Calculated properties

- DyNi12B6 (space group R-3m): r²SCAN (remark: metallic, and in good metals electrons carry most of the heat) Pugh ratio (K/G) 2.04, longitudinal sound velocity 6.56 km s⁻¹, shear sound velocity 3.58 km s⁻¹, Debye velocity 3.99 km s⁻¹, T_Debye 554 K, theoretical minimum κL 1.7 W/(m K)
- monoclinic EuNbO4: r²SCAN calculated smallest valence-to-conduction band separation at the same k-point 0.64 eV; vs experiment: optical gap 4.73 eV (from a fit that allows for excitons, at an unstated temperature, by diffuse reflectance, on a powder)